DFT results

Compound  Space group  System  Functional  Result  experiment
SrZn2Sb2  P-3m1  +4.5% biaxial strain in the (0001) plane  r2SCAN meta-GGA  unit cell dimension a 4.710 Å; c 7.494 Å; density ρ 5.327 g/cm3; nearest-neighbor distance averaged over all atoms 2.885 Å; d_min(Sr–first shell) 3.398 Å; maximum distance from Sr to its first-shell neighbors 3.398 Å  unstrained SrZn2Sb2 (P-3m1): a = 4.5, c = 7.716 Å (diffraction)
L12 ScAl3  Pm-3m  at 15 GPa  DFT (PBEsol)  unit cell dimension a 3.904 Å; density ρ 3.512 g/cm3; nearest-neighbor distance averaged over all atoms 2.761 Å; d_min(Al–first shell) 2.761 Å; maximum distance from Al to its first-shell neighbors 2.761 Å; change in cell volume -11.89 %  ScAl3 (Cu3Au type, Pm-3m) at ambient pressure: a = 4.1 Å; ScAl3 (Pm-3m) at ambient pressure: density = 3.032 g/cm³ (X-ray density)
CdCl2  R-3m, no. 166  external pressure of 6 GPa  PBE+D3(BJ)  unit cell dimension a 3.722 Å; c 16.09 Å; density ρ 4.730 g/cm3; nearest-neighbor distance averaged over all atoms 2.595 Å; d_min(Cl–first shell) 2.595 Å; maximum distance from Cl to its first-shell neighbors 2.595 Å  CdCl2 (C19, R-3m) at ambient pressure: density = 4.047 g/cm³; CdCl2 (CdCl2 type, R-3m) at ambient pressure: a = 3.854 Å
GaAl2PAs2  P3m1  -  DFT (PBEsol)  unit cell dimension a 3.964 Å; c 9.703 Å; density ρ 3.830 g/cm3; nearest-neighbor distance averaged over all atoms 2.411 Å  -
CrB-type CaSi  -  external pressure of 2 GPa  DFT (PBEsol)  unit cell dimension a 4.415 Å; lattice constant b 10.54 Å; c 3.830 Å; density ρ 2.542 g/cm3; nearest-neighbor distance averaged over all atoms 2.714 Å; d_min(Ca–first shell) 3.015 Å  CaSi (Cmcm): a = 4.59, b = 10.795, c = 3.91 Å (diffraction, on the paper's own axes); CaSi (orthorhombic, Cmcm) at ambient pressure: density = 2.39 g/cm³ (298 K)
MgCuSn  F-43m  -  DFT (PBEsol)  unit cell dimension a 6.156 Å; density ρ 5.882 g/cm3; nearest-neighbor distance averaged over all atoms 2.665 Å  a = 6.26 Å (CaF2 type)
α-CTa2  P-3m1, no. 164  -  DFT (PBEsol)  unit cell dimension a 3.095 Å; c 4.921 Å; density ρ 15.21 g/cm3; nearest-neighbor distance averaged over all atoms 2.178 Å; Ta–neighbour distance averaged over the 3 closest atoms 2.178 Å  a = 3.091 Å (α, hexagonal), density = 15 g/cm³
rock salt LaS  -  -  DFT (PBEsol)  unit cell dimension a 5.805 Å; density ρ 5.805 g/cm3; nearest-neighbor distance averaged over all atoms 2.903 Å; d_min(La–first shell) 2.903 Å; maximum distance from La to its first-shell neighbors 2.903 Å  a = 5.84 Å (rock-salt), density = 5.75 g/cm³ (cubic)
LiScS2  R-3m  at 4 GPa  DFT (PBEsol)  unit cell dimension a 3.593 Å; c 17.55 Å; density ρ 2.946 g/cm3; nearest-neighbor distance averaged over all atoms 2.534 Å; d_min(Li–first shell) 2.545 Å; maximum distance from Li to its first-shell neighbors 2.545 Å  LiScS2 (α-NaFeO2 type, R-3m) at ambient pressure: a = 3.687, c = 18.318 Å
c-AsB  -  -  DFT (PBEsol)  unit cell dimension a 4.769 Å; density ρ 5.252 g/cm3; nearest-neighbor distance averaged over all atoms 2.065 Å; d_min(B–first shell) 2.065 Å; maximum distance from B to its first-shell neighbors 2.065 Å  a = 4.777 Å, density = 5.22 g/cm³
rock salt SSr  Fm-3m, no. 225  -  DFT (PBEsol)  unit cell dimension a 5.978 Å; density ρ 3.722 g/cm3; nearest-neighbor distance averaged over all atoms 2.989 Å  a = 6.02 Å (cubic), density = 3.64 g/cm³ (pycnometry)
ordered Ta0.5Nb0.5C  P-6m2, no. 187  -  DFT (PBEsol)  unit cell dimension a 3.025 Å; c 5.719 Å; density ρ 10.91 g/cm3; nearest-neighbor distance averaged over all atoms 2.255 Å  -
ordered Cd0.5Hg0.5S  P-4m2, no. 115  -  DFT (PBEsol)  unit cell dimension a 4.150 Å; c 5.842 Å; density ρ 6.223 g/cm3; nearest-neighbor distance averaged over all atoms 2.532 Å  -
hexagonal CW  -  external pressure of 5 GPa  DFT (PBEsol)  unit cell dimension a 2.886 Å; c 2.818 Å; density ρ 16.00 g/cm3; nearest-neighbor distance averaged over all atoms 2.182 Å; d_min(W–first shell) 2.182 Å; maximum distance from W to its first-shell neighbors 2.182 Å  CW (hexagonal, P-6m2) at ambient pressure: a = 2.906, c = 2.838 Å (X-ray diffraction), density = 15.77 g/cm³ (X-ray density)
B2NP  Amm2, no. 38  ε_[100] = -1.5%, uniaxial  PBE+D3(BJ)  unit cell dimension a 2.828 Å; lattice constant b 3.264 Å; c 8.978 Å; density ρ 2.669 g/cm3; nearest-neighbor distance averaged over all atoms 1.553 Å; d_min(P–first shell) 1.835 Å  -
BaMg2Sb2  C2/m  -  DFT (PBEsol)  unit cell dimension a 8.241 Å; lattice constant b 4.765 Å; c 8.058 Å; density ρ 4.507 g/cm3; nearest-neighbor distance averaged over all atoms 3.007 Å; Ba–neighbour distance averaged over the 6 closest atoms 3.479 Å  BaMg2Sb2 (Al2CaSi2 type, P-3m1): density = 4.47 g/cm³ (X-ray density)
2H-CuInO2  -  -  DFT (PBEsol)  unit cell dimension a 3.310 Å; c 11.54 Å; density ρ 6.380 g/cm3; nearest-neighbor distance averaged over all atoms 1.915 Å  -
B6Y  Pm-3m, no. 221  -  DFT (PBEsol)  unit cell dimension a 4.077 Å; density ρ 3.767 g/cm3; nearest-neighbor distance averaged over all atoms 1.817 Å  a = 4.08 Å (CaB6 type), density = 3.67 g/cm³ (CaB6 type)
BaCO3  R3m  -  r2SCAN meta-GGA  unit cell dimension a 5.366 Å; density ρ 4.393 g/cm3; nearest-neighbor distance averaged over all atoms 1.582 Å; d_min(O–first shell) 1.294 Å; maximum distance from O to its first-shell neighbors 1.294 Å  BaCO3 (Pnma): density = 4.3 g/cm³ (288 K)
antifluorite Li2Se  -  -  DFT (PBEsol)  unit cell dimension a 5.947 Å; density ρ 2.932 g/cm3; nearest-neighbor distance averaged over all atoms 2.575 Å; Li–neighbour distance averaged over the 4 closest atoms 2.575 Å  a = 6.017 Å (295 K), density = 2.83 g/cm³ (fluorite, X-ray)
Be2C  Fm-3m, no. 225  -  DFT (PBEsol)  unit cell dimension a 4.316 Å; density ρ 2.482 g/cm3; nearest-neighbor distance averaged over all atoms 1.869 Å; d_min(Be–first shell) 1.869 Å; maximum distance from Be to its first-shell neighbors 1.869 Å  a = 4.34 Å (CaF2 type), density = 2.437 g/cm³ (CaF2 type, X-ray)
alpha-Hf  -  external pressure of 1.5 GPa  DFT (PBEsol)  unit cell dimension a 3.142 Å; c 4.975 Å; density ρ 13.94 g/cm3; nearest-neighbor distance averaged over all atoms 3.079 Å; d_min(Hf–first shell) 3.079 Å; maximum distance from Hf to its first-shell neighbors 3.142 Å  Hf (hexagonal, P63/mmc) at ambient pressure: a = 3.2 Å, density = 13.28 g/cm³ (293 K)
ordered Ga0.5Al0.5N  P3m1, no. 156  under biaxial strain of +1.2% in the (0001) plane  DFT (PBEsol)  unit cell dimension a 3.186 Å; c 5.069 Å; density ρ 4.649 g/cm3; nearest-neighbor distance averaged over all atoms 1.919 Å; d_min(Ga–first shell) 1.948 Å; maximum distance from Ga to its first-shell neighbors 1.966 Å  -
AlB2-type B2Nb  -  -  DFT (PBEsol)  unit cell dimension a 3.094 Å; c 3.291 Å; density ρ 6.970 g/cm3; nearest-neighbor distance averaged over all atoms 2.001 Å; Nb–neighbour distance averaged over the 12 closest atoms 2.429 Å  a = 3.089, c = 3.3 Å (ε, AlB2 type), density = 6.97 g/cm³ (hexagonal)
silver subfluoride (Ag2F)  P-3m1, no. 164  -  DFT (PBEsol)  unit cell dimension a 2.944 Å; c 5.743 Å; density ρ 9.041 g/cm3; nearest-neighbor distance averaged over all atoms 2.454 Å  a = 2.996 Å (anti-CdI2 type), density = 8.57 g/cm³
3C-AlN  -  -  DFT (PBEsol)  unit cell dimension a 4.380 Å; density ρ 3.240 g/cm3; nearest-neighbor distance averaged over all atoms 1.897 Å; N–neighbour distance averaged over the 4 closest atoms 1.897 Å  a = 4.38 Å (zincblende, metastable polytype); AlN (2H, P63mc): density = 3.26 g/cm³
B3 BeTe  -  ε_[111] = +2%, uniaxial  DFT (PBEsol)  unit cell dimension a 5.633 Å; density ρ 5.079 g/cm3; nearest-neighbor distance averaged over all atoms 2.433 Å; d_min(Te–first shell) 2.433 Å; maximum distance from Te to its first-shell neighbors 2.459 Å; ⟨ε_⊥⟩ -0.329 %  unstrained BeTe (F-43m): a = 5.622 Å, density = 5.09 g/cm³
fluorite-type CoSi2  Fm-3m  at 2 GPa  DFT (PBEsol)  unit cell dimension a 5.295 Å; density ρ 5.151 g/cm3; nearest-neighbor distance averaged over all atoms 2.293 Å; d_min(Si–first shell) 2.293 Å; maximum distance from Si to its first-shell neighbors 2.293 Å; change in cell volume -1.002 %  CoSi2 (cubic, Fm-3m) at ambient pressure: density = 4.95 g/cm³; CoSi2 (fluorite, Fm-3m) at ambient pressure: a = 5.36 Å (298 K)
wurtzite GaN  P63mc, no. 186  external pressure of 3 GPa  DFT (PBEsol)  unit cell dimension a 3.167 Å; c 5.160 Å; density ρ 6.206 g/cm3; nearest-neighbor distance averaged over all atoms 1.936 Å; d_min(N–first shell) 1.936 Å; maximum distance from N to its first-shell neighbors 1.943 Å  GaN (2H, P63mc) at ambient pressure: a = 3.19, c = 5.18 Å; GaN (wurtzite, P63mc) at ambient pressure: density = 6.095 g/cm³ (300 K)
MgZnSSe  P3m1  -  DFT (PBEsol)  unit cell dimension a 3.972 Å; c 6.576 Å; density ρ 3.709 g/cm3; nearest-neighbor distance averaged over all atoms 2.419 Å; d_min(Se–first shell) 2.438 Å; maximum distance from Se to its first-shell neighbors 2.502 Å  -
BN  P-6m2, no. 187  under biaxial strain of -1.5% in the (0001) plane  rev-vdW-DF2  unit cell dimension a 2.475 Å; c 6.512 Å; density ρ 2.386 g/cm3; nearest-neighbor distance averaged over all atoms 1.429 Å; d_min(B–first shell) 1.429 Å; maximum distance from B to its first-shell neighbors 1.429 Å  unstrained BN (cubic, F-43m): density = 3.48 g/cm³ (theoretical full density); unstrained BN (α, hexagonal, P-6m2): a = 2.504, c = 6.661 Å
HfN2W  P-6m2, no. 187  -  DFT (PBEsol)  unit cell dimension a 2.918 Å; c 5.850 Å; density ρ 15.03 g/cm3; nearest-neighbor distance averaged over all atoms 2.189 Å  -